Task: estimate the PET-OMat-S (machine-learned potential) result for Pt16ZrBi (C2/m, no. 12).
Answer: volume 16 Å^3/atom

Q: What does PET-OMAD-S (machine-learned potential) give for MoOs3 (Pmmn, no. 59) (-0.75% (100) biaxial strain)?
A: The volume is 14 Å^3/atom.

Task: estimate the SevenNet-l3i5 (machine-learned potential) result for rhombohedral silver antimony telluride.
Answer: volume 29 Å^3/atom
When AgSbTe2 (P4/mmm) is measured, the volume is 27.91 Å³/atom (293 K, diffraction).

Q: What does DFT (PBEsol) give for BaPbAu2As2 (P-3m1, no. 164) (+0.8% (11-20) biaxial strain)?
A: The volume is 25 Å^3/atom.

Q: What does EAM (force field) give for TiW2Al6 (C222) (at 6 GPa)?
A: The volume is 16 Å^3/atom.

Q: What does r2SCAN meta-GGA give for ordered K0.4Na0.6Br (C2/m, no. 12)?
A: The volume is 31 Å^3/atom.

Task: estimate the r2SCAN meta-GGA result for IrRu3 (Pm-3m, no. 221).
Answer: volume 14 Å^3/atom

Task: estimate the r2SCAN+rVV10 result for BaPt3Si (P4/nmm).
Answer: volume 20 Å^3/atom

Q: What does PET-OMat-S (machine-learned potential) give for MgZnPbMnO6 (R3, no. 146)?
A: The volume is 11 Å^3/atom.

Task: estimate the r2SCAN+rVV10 result for PtZrSnSe6 (P312).
Answer: volume 26 Å^3/atom

Q: What does PET-OMAD-S (machine-learned potential) give for La3TiSb5 (P63/mcm, no. 193)?
A: The volume is 27 Å^3/atom.

Task: estimate the r2SCAN meta-GGA result for MgFe3O4 (Pm-3m, no. 221) (↑↑ spin arrangement).
Answer: volume 10 Å^3/atom

Q: What does PET-OMat-S (machine-learned potential) give for Cd2InVAs4 (I-4)?
A: The volume is 27 Å^3/atom.

Q: What does r2SCAN meta-GGA give for Ru4IrCu3Al8 (Amm2, no. 38)?
A: The volume is 13 Å^3/atom.

Q: What does vdW-DF2 give for Mg7Li (P-6m2, no. 187)?
A: The volume is 22 Å^3/atom.

Task: estimate the r2SCAN+D3(BJ) result for C6H18Si2Po (C2/c, no. 15).
Answer: volume 11 Å^3/atom